First-principles data

- BaZn [Pm-3m]: the RPA on formation and cohesion (on r2SCAN's orbitals) RPA cohesive energy 1.64 eV per atom, formation energy E$_f$ at the RPA level -0.187 eV per atom
- Sb4SiSe8 [F-43m]: HSE06 theoretical direct band gap 1.61 eV
- Cu2ZnSiS4 [Pmn21]: AMSET (on r2SCAN's bands) electron mobility μ$_n$ in the solar cell 265.7 cm²/(V s), hole mobility in the cell 31.7 cm²/(V s)
- rhombohedral LaThN$_2$ [R-3m, No. 166]: derived from the RPA on the volume (on r2SCAN's orbitals) thorium density in the compound from the random-phase approximation 5.42 g/cc
- Co2AlO4 [Imma]: r2SCAN ρ 5.28 g/cc, energy above the convex hull of competing phases 0 meV/atom, cohesive energy 5.51 eV per atom
- hexagonal HfAuGa [P-6m2, No. 187]: r2SCAN modulus of rigidity (G) 71 GPa, Young's modulus 182 GPa
- tetragonal NaFeO$_2$ [P4$_1$2$_1$2, No. 92]: r2SCAN+U maximum local magnetic moment 3.70 μB, magnetisation μ$_{0M}$ 0.00 T, ferromagnetic stabilization energy relative to the lowest competing magnetic order -289 meV per magnetic atom [expt.: NaFeO2 (R-3m): saturation moment per atom 1.25 μB (in a saturating field, pulsed-field magnetization to 25 T); NaFeO2 (β, Pna21): ordered moment 4.2 μB (for Fe, 290 K)]
- Tl2BiSbTe4 [R-3m]: r2SCAN+rVV10 net magnetization 0.00 Bohr magnetons per atom